formula; space group; system; functional; remark; result; observed
GaIn5N5Sb; P3m1, No. 156; -; DFT-PBEsol; -; "mass per unit volume 6.768 g/cc; mean NN distance 2.157 Å; lattice parameter along the a axis 3.432 Å; lattice constant c 20.09 Å; mean N-site bond distance (CN = 4) 2.115 Å"; -
tetragonal RuSrO3; I4/mcm, No. 140; -; LAK; -; "DOS near EF (about ±0.2 eV) 0.263 states/eV per atom; spin polarization near the Fermi level -82.92 %; maximum local spin moment 1.457 μB"; RuSrO3 (Pnma): ordered moment 1.4 μB (for Ru, neutron powder diffraction)
AlIn2As2Sb; Imm2, No. 44; biaxially strained by +2.4% in the (010) plane; DFT-PBEsol; -; "lattice parameter along the a axis 4.403 Å; lattice constant b 4.263 Å; lattice constant c 18.71 Å; mass per unit volume 4.995 g/cc; mean NN distance 2.627 Å; minimum distance from Sb to its nearest neighbors 2.660 Å"; -
CsCl-type LaHg; Pm-3m; -; DFT-PBEsol; -; "mass per unit volume 9.900 g/cc; mean NN distance 3.332 Å; lattice parameter along the a axis 3.847 Å; mean Hg-site bond distance (CN = 8) 3.332 Å"; a = 3.864 Å (CsCl type)
Pt2Al9; P21/c; +1.5% biaxial strain in the (001) plane; DFT-PBEsol; doubtful; E(ε) − E(0) 5.370 meV atom⁻¹; -
Nb2VGeSi5; I4mm, No. 107; P = 6 GPa; DFT-PBE; -; average volume per atom 14 Å3/atom; -
Nb5Zr; P2/m, No. 10; uniaxial [010] strain of -0.75%; DFT-PBE; -; "lattice parameter along the a axis 2.943 Å; lattice constant b 4.633 Å; lattice constant c 8.262 Å; mass per unit volume 8.193 g/cc; mean NN distance 2.839 Å; minimum distance from Zr to its nearest neighbors 2.943 Å"; -
InCdHg4Sr2; R-3m, No. 166; -; DFT-PBEsol; -; "lattice parameter along the a axis 5.222 Å; lattice constant c 25.75 Å; mass per unit volume 9.872 g/cc; mean NN distance 3.182 Å"; -
MgHg2ZnTe4; Pmm2; -; DFT-PBEsol; -; average volume per atom 33 Å3/atom; -
AlBN2; P-4m2; +2% biaxial strain in the (100) plane, other dimensions held; DFT-PBEsol; -; effective mass of electrons 0.42 m_e; -
PbCdSe2; P4/mmm, No. 123; -; PW91; -; average volume per atom 27 Å3/atom; -
In6SbBi; P-6m2, No. 187; -; PET-MAD-S 1.6 (machine-learned potential); -; frequency of the lowest Γ-point optical mode (negative values denote imaginary frequencies) -56.15 cm^-1; -
Ni4GeSi3; Pm, No. 6; -; GFN1-xTB (tight binding); doubtful: it relaxed to a cell whose proportions differ from the given one's by over 8%; "Hill-averaged shear modulus GH 24.32 GPa; polycrystalline Young's modulus (Hill) 66.97 GPa"; -
PtRhCs4F12; P-3m1, No. 164; -; DFT (r2SCAN); -; net magnetization 0.1 μB per atom; -
TiSiO4; P2; +3% uniaxial strain along [001], other dimensions held; SevenNet-l3i5 (machine-learned potential); -; "E(ε) − E(0) 5.669 meV atom⁻¹; uniaxial normal stress (compression negative) 3.626 GPa"; -
CoLaO2S; Pmm2, No. 25; -; CHGNet 0.3.0 (machine-learned potential); doubtful: it relaxed to a cell whose proportions differ from the given one's by over 8%; average volume per atom 16 Å3/atom; -
PbTe; Pm-3m, No. 221; -; DFT (r2SCAN); -; average volume per atom 32 Å3/atom; PbTe (Fm-3m): volume 29.18 Å³/atom (diffraction)
ScAlO3; I4/mcm; -; DFT-PBEsol; doubtful; reciprocal of the direction-averaged inverse hole effective mass 1.105 m_e; -
WTaS4; -; nanosheet, biaxially strained in plane by +3%; PW91; -; DOS near EF (about ±0.2 eV) 0.379 states/eV per atom; -
orthorhombic MgSiN2; -; uniaxial [100] strain of +2%; DFT-PBE; -; effective mass of electrons 0.34 m_e; -
NiAl; R-3m, No. 166; biaxially strained by +3% in the (0001) plane; DFT-PBE; -; "DOS near EF (about ±0.2 eV) 0.394 states/eV per atom; Fermi-surface average of vF 6.512 10⁵ m/s; E(ε) − E(0) 16.57 meV atom⁻¹; average in-plane normal stress (+ tensile, − compressive) 6.933 GPa"; -
ZnMgTl2H6; Fm-3m, No. 225; biaxially strained by +1.6% in the (110) plane; PET-MAD-S 1.6 (machine-learned potential); -; "E(ε) − E(0) 1.942 meV atom⁻¹; average in-plane normal stress (+ tensile, − compressive) 1.512 GPa"; -
PtTaSe4; P2/m, No. 10; -; PBE+D3(BJ); -; heat of formation -0.4 eV per atom; -
Bi2MnSr; I-4m2, No. 119; uniaxial [110] strain of +1.5%; DFT-PBE; -; maximum local spin moment 4.479 μB; Bi2MnSr (I4/mmm): ordered moment 3.75 μB (for Mn, at 10 K, by neutron diffraction, on a single crystal)